First-principles data

At the r2SCAN level, an atomically thin sheet of GST124 (GeSb2Te4) shows a calculated largest energy gap near the Fermi level of 0.496 eV and a calculated HOMO-LUMO gap of 0.496 eV. At the optB88-vdW level, a Sb_Se center (site 1 of 4) in MoWS2Se2 (space group Pm) (1 of 8 replaced) shows a calculated largest energy gap near the Fermi level of 0.664 eV and a calculated HOMO-LUMO gap of 0.000 eV. Experimentally, MoWS2Se2 (alloy, P63/mmc) has an optical gap of 1.74 eV (nanostructure, UV-Vis absorbance). According to HSE06, a Br_Te center (next to 2 Mo and 1 W) in a sheet of MoWTe4 (6.25% Br doping) has a calculated largest energy gap near the Fermi level of 1.227 eV and a calculated HOMO-LUMO gap of 0.000 eV. At the PBE0@PBE level, a S_Se center (site 1 of 5) in Cd8Se5Te3 (space group Cm) (1 of 10 replaced) shows a calculated largest energy gap near the Fermi level of 1.644 eV and a calculated HOMO-LUMO gap of 1.644 eV.